Simulation summary

orthorhombic PbCd3SSe3 (Pmm2) / SCAN+rVV10 / volume per atom 29.8 Å3/atom
hexagonal Y-Pt-Ni compound YPt3Ni2 (P6/mmm), neutral missing nickel atom (VNi), 36-atom host supercell, chemical potentials taken from the elemental phases / PET-OMat-S (machine-learned potential) / formation energy 0.77 eV
trigonal calcium zinc oxide CaZn2O3 (P3m1), iron-for-zinc substitution (FeZn) (site 2 of 2), 1 in every 8 substituted / hybrid DFT (HSE06) (remark: doubtful: the moment doesn't fit the electron count, so bands are partly filled on this k-mesh) / calculated maximum bandgap in the neighbourhood of the Fermi energy 2.437 eV / calculated highest occupied to lowest unoccupied eigenvalue gap 0.000 eV / total magnetization of the cell 4.254 μB / maximum local spin moment 3.763 μB
monoclinic Pb3Se2Te (P2/m) / DFT (PBEsol) / formation energy from the elements -0.47 eV per atom
Mo2Al2B7C (Fmm2), close pair / DFT (r2SCAN) / electronic DOS in a window of about ±0.4 eV centered on the Fermi energy 0.257 states/eV per atom / pair interaction energy (negative = attractive) 0.596 eV
orthorhombic ordered TiW0.5Mo0.5Se4 (Imm2), arsenic-for-selenium substitution (AsSe) (site 3 of 4), 1 in every 16 substituted / HSE06+D3(BJ) / electronic DOS in a window of about ±0.4 eV centered on the Fermi energy 0.162 states/eV per atom
monoclinic lithium strontium ruthenium oxide LiSr2RuO6 (P21/c), sodium-for-strontium substitution (NaSr), 1 in every 8 substituted / DFT (PBEsol) / electronic DOS in a window of about ±0.4 eV centered on the Fermi energy 0.452 states/eV per atom / total magnetization of the cell 0.000 μB / maximum local spin moment 0.000 μB
monoclinic In3Ga3STe5 (Cm), 2D sheet, 1-layer / r2SCAN+D3(BJ) / energy of cleavage 0.25 J m-2
monoclinic hafnium palladium nitride Hf7PdN8 (Cm), distant dopant pair / hybrid DFT (HSE06) (remark: doubtful: it includes the strain energy of another functional's geometry) / pair interaction energy (negative = attractive) -0.541 eV
rhombohedral magnesium palladium silicide Mg2Pd3Si (R-3m), neutral missing silicon atom (VSi), 24-atom simulation cell / DFT (r2SCAN) / electronic DOS in a window of about ±0.4 eV centered on the Fermi energy 0.323 states/eV per atom
AlInV2O8 (C2/m) / PBEsol+DMFT / calculated VBM–CBM gap 3.75 eV
rhombohedral titanium gallium nitride Ti2GaN (11-20) surface (R3m), 4.4 Å thin film / BEEF-vdW (remark: doubtful: it includes the strain energy of another functional's geometry) / surface formation energy 2.06 J m-2
monoclinic copper tin antimonide CuSn2Sb3 (Cc), bismuth-for-tin substitution (BiSn) (site 2 of 2), 1 in every 12 substituted / optB88-vdW / electronic DOS in a window of about ±0.4 eV centered on the Fermi energy 0.244 states/eV per atom
tetragonal Li2AgPSe4 (I-42m) / PET-OMAD-S (machine-learned potential) / c44 10.31 GPa / maximum phonon frequency at Γ (simulation cell) 422.2 cm⁻¹ / mixing enthalpy with respect to I-42m Li3PSe4 and I-42m Ag3PSe4 -3.900 meV/atom / VRH Poisson's ratio 0.360 / speed of sound (longitudinal, polycrystalline) 3.401 km s⁻¹ / transverse elastic wave velocity in the polycrystal 1.590 km s⁻¹
Ru3PtGeSi3 (P4mm), (110) surface, 4.2 Å film / hybrid DFT (HSE06) / calculated VBM–CBM gap 0.00 eV
L12 VPd3 / DFT (PBEsol) / bulk modulus B 213 GPa [observed: VPd3 (I4/mmm): bulk modulus 180.3 GPa (ultrasonic sound velocities at 10 MHz)]
triclinic InSb3S2Te4 (P1), neutral sulfur antisite on the tellurium site (STe) (next to 1 S, 3 Sb and 2 Te), 30-atom host supercell, chemical potentials taken from the elemental phases / PET-MAD-S 1.6+D3(BJ) (machine-learned potential) / formation energy -0.20 eV
orthorhombic InGa5As3Sb3 (Pmm2), neutral missing gallium atom (VGa) (site 3 of 5), 24-atom host supercell, chemical potentials taken from the elemental phases / hybrid DFT (HSE06) (remark: doubtful: it includes the strain energy of another functional's geometry) / formation energy 2.48 eV
Ca2PdCuAl4 (Amm2) / AM05 / electronic DOS in a window of about ±0.4 eV centered on the Fermi energy 0.399 states/eV per atom
rhombohedral Na2CaGeBr6 (R3), selenium-for-bromine substitution (SeBr) (site 1 of 2), 1 in every 18 substituted / mBEEF / total magnetization of the cell 1 μB / maximum local spin moment 0.248 μB
MnSn (P6/mmm), (10-10) surface, 16.9 Å film / DFT (r2SCAN) / surface formation energy 0.90 J m-2
monoclinic Ba2AlSiP (010) surface (P21/m), 4.3 Å thin film / optPBE-vdW / calculated VBM–CBM gap 0.15 eV
monoclinic MgBeSi2As2P2 (C2) / DFT (r2SCAN) / me* 0.38 mₑ
triclinic Y2CuS2Te2O14 (P-1) / DFT (PBEsol) / maximum local spin moment 0.615 μB